Compound, Space group, Theory, V/N [A^3/atom], lab value
palladium ruthenium selenide Pd2RuSe2, "Ibam, No. 72", r²SCAN, 17.0, -
niobium vanadium sulfide NbVS2, "Pnma, No. 62", r²SCAN, 15.8, -
Li2P2Se6, "C2/m, No. 12", r²SCAN, 24.2, -
Ta-Rh-Ga compound TaRh3Ga2, "P4/mmm, No. 123", r²SCAN, 14.2, -
ytterbium iron sulfide Yb2FeS4, "Fd-3m, No. 227", r²SCAN, 22.7, volume 22.73 Å³/atom (diffraction)
Ca-Pd-In compound Ca3Pd7In2, "R-3m, No. 166", r²SCAN, 19.6, -
B2CuO6Sn, "P-1, No. 2", r²SCAN, 9.7, -
magnesium cobalt phosphide Mg2Co12P7, "P-6, No. 174", r²SCAN, 11.2, volume 11.74 Å³/atom (diffraction)
Sc2Ti2O5Se2, I4/mmm, r²SCAN, 15.5, -
thallium cerium iron sulfide TlCeFeS3, "Cmcm, No. 63", r2SCAN+rVV10, 25.1, -
CdCl6, P-1, r2SCAN+rVV10, 25.9, -
Cl4F2K2Pd, "I4/mmm, No. 139", r²SCAN, 23.0, -
potassium praseodymium terbium oxide K3PrTb2O6, "C2/m, No. 12", r²SCAN, 16.9, -
Ba-Pt-Au compound Ba2PtAu, "Fm-3m, No. 225", r²SCAN, 29.6, -
aluminium arsenate, "Cmcm, No. 63", r²SCAN, 10.5, AlAsO4 (P3121): volume 13.66 Å³/atom (diffraction)
Zn-In-Ga compound ZnInGa4, "C2/m, No. 12", r²SCAN, 19.4, -
LiCa2Pt4Ge3, P-4m2, r²SCAN, 18.3, -
lithium nickel neptunium oxide Li2NiNpO6, "P1, No. 1", r2SCAN+U, 10.5, -
calcium bismuth manganese oxide CaBi2MnO6, "R3, No. 146", r2SCAN+U, 13.4, -
V3FeRu, C2/m, r²SCAN, 12.9, -
thallium dysprosium erbium telluride Tl3Dy2ErTe6, "C2/m, No. 12", r2SCAN+rVV10, 33.8, -
Y-Au-Al compound Y2Au2Al3, "C2/m, No. 12", r²SCAN, 20.1, -
Gd4Cr4O11, P1, r2SCAN+U, 11.8, -
Ag4SeS, I41md, r2SCAN+rVV10, 23.0, -
La5AuTe4, I4/m, r2SCAN+rVV10, 33.0, -
Co-Cu-Al compound Co5CuAl6, "Cmmm, No. 65", r²SCAN, 11.7, -
cadmium bismuth antimonide CdBiSb, "P1, No. 1", r2SCAN+rVV10, 28.9, -
Br2Cl4K2U, "C2/m, No. 12", r2SCAN+U, 33.7, -
Ti-Co-Au compound TiCo4Au, "F-43m, No. 216", r²SCAN, 12.7, -
C10H11CoNO8, P21, r2SCAN+rVV10, 8.6, -
C6H10N3O11P2Tb, C2/c, r2SCAN+rVV10, 10.3, "volume 10.50 Å³/atom (103 K, diffraction)"
aluminum rhodium iridium oxide AlRhIrO6, "P-31c, No. 163", r²SCAN, 9.8, -